tetragonal PbSn4Te5 (I4/mmm) | r²SCAN | calculated widest gap near the Fermi level: 0.299 eV | calculated gap between filled and empty levels: 0.299 eV
orthorhombic Cd2SnO4(010) surface (Pbam), film thickness 14.9 Å | PBE | ionization energy: 5.9 eV
tetragonal Pt2CdZn(110) surface (P4/mmm), film thickness 8.2 Å | r²SCAN | mean distance to the nearest neighbour: 2.658 Å | distance between the film's outermost nuclei: 6.661 Å | shortest distance between two atoms: 2.565 Å
rhombohedral ZrTa4C5 (R-3m), V_C[0] (site 2 of 3), 40-atom simulation cell | PBEsol | density of states within about 0.4 eV of the Fermi level: 0.315 states/eV per atom
hexagonal SiGeO4 (P63) | PBEsol | energy of formation: -2.1 eV/atom
2H-PbI2, 2D form, layer number N = 1 | r²SCAN+D3(BJ) | hole mass (harmonic mean over directions): 1.205 m_e
PtPdSe2TeS, sheet | r²SCAN | lattice constant a: 5.664 Å | lattice constant b: 5.889 Å | mean distance to the nearest neighbour: 2.377 Å | height between the outermost atoms: 1.812 Å | mean distance from S to its 3 nearest neighbours: 2.321 Å | mean distance from Te to its 3 nearest neighbours: 2.566 Å
GaAlO3 (Cm) | HSE06@PBE | calculated widest gap near the Fermi level: 4.763 eV | calculated gap between filled and empty levels: 4.763 eV; vs experimental value: GaAlO3 (alloy, R-3c): band gap 6.45 eV (film, XPS energy-loss onset)
rhombohedral LaYB6C6 (R3m) | PBEsol | volume: 10 Å³/atom
monoclinic Rb2Li2SeS (P21/m), V_Se[0], pure-element reservoirs, 24-atom supercell | PET-MAD-S 1.6 (machine-learned potential) | defect formation energy: 5.5 eV
rhombohedral NaBiH6 (R-3), Sn_Bi, on 1 of 4 sublattice sites | PBE+D3 | density of states within about 0.4 eV of the Fermi level: 0.164 states/eV per atom
TaSiC2 (P63mc), (11-20) surface, 8.1 Å film | PBE | density of states within about 0.2 eV of the Fermi level: 0.223 states/eV per atom
rhombohedral GaAl3As3Bi (R3m) | PET-OMat-S (machine-learned potential) | volume: 26 Å³/atom
Cd3Zn2S2Se3 (Cm), (010) surface, 4.2 Å film | PET-OMAD-S (machine-learned potential) | surface energy: 0.3 J/m2
monoclinic NbVO5(010) surface (Cm), film thickness 5.5 Å | r²SCAN | surface energy: 0.6 J/m2
AlB2-type HfB2, Cl_B, on 1 of 16 sublattice sites | PBEsol | lattice constant a: 3.187 Å | lattice constant c: 3.477 Å | mean distance from the doped site to its 3 nearest neighbours: 2.159 Å | change in volume per atom: 4.778 %
B20 RhSi(001) surface, film thickness 7.1 Å | PBE | work function: 4.6 eV
AgCu3O2 (R-3m), (0001) surface, 12.5 Å film | PBE | mean distance to the nearest neighbour: 1.924 Å | distance between the film's outermost nuclei: 11.32 Å | shortest distance between two atoms: 1.824 Å
β-HgS(110) surface, film thickness 12.5 Å | PBEsol | calculated smallest direct gap: 0.412 eV; vs experimental value: HgS (F-43m): optical gap 0.54 eV (film, absorption edge from transmission and reflection)
Ge3N4, thin film exposing the (0001) face, ≈8-Å-thick layer | PBEsol | ionization energy: 6.0 eV
thortveitite-type Cd2As2O7(110) surface (C2/m), film thickness 16.7 Å | PBE | surface energy: 0.4 J/m2
InAs, thin film exposing the (110) face, thickness ≈ 9 Å, Sb substituted for the outermost As | r²SCAN | electron affinity: 3.7 eV
cubic Ta(110) surface (Im-3m), film thickness 18.8 Å | PBE | surface energy: 2.4 J/m2; vs experimental value: Ta (Im-3m): mean surface energy 2.5 J/m² (at the melting point)
tetragonal Zr2Au3In3 (P-4m2) | PET-MAD-S 1.6 (machine-learned potential) | volume: 20 Å³/atom
2H-SnS2, Hf_Sn, on 1 of 9 sublattice sites | PBE+D3(BJ) | lattice constant a: 3.665 Å | lattice constant c: 5.827 Å | mean distance from the doped site to its 6 nearest neighbours: 2.569 Å | change in volume per atom: 0.150 %
cubic BaAl2 (Fd-3m), C_i[0], 24-atom simulation cell | PBEsol | density of states within about 0.4 eV of the Fermi level: 0.438 states/eV per atom
orthorhombic TiSiO4 (Cmmm), F_O (next to 1 Si and 2 Ti), 25% F doping | PBEsol | calculated gap between filled and empty levels: 0.000 eV
rhombohedral Sc4Al3GaO12 (R3) | PBE (remark: doubtful) | hole mass (harmonic mean over directions): 1.944 m_e
orthorhombic Ta3N5 | PBEsol | volume: 13 Å³/atom; vs experimental value: volume 12.73 Å³/atom (diffraction)
SnGe3 (I-42d) | PBEsol | volume: 20 Å³/atom
orthorhombic PtPb4 (Ccce) | PBEsol | lattice constant a: 6.675 Å | lattice constant b: 12.12 Å | lattice constant c: 6.672 Å | density: 12.60 g/cm³ | mean distance to the nearest neighbour: 2.881 Å | shortest distance between two atoms: 2.881 Å
orthorhombic Ge4SSe3 (Pmc21), 2D form, layer number N = 1 | HSE06@PBE | electron affinity: 3.1 eV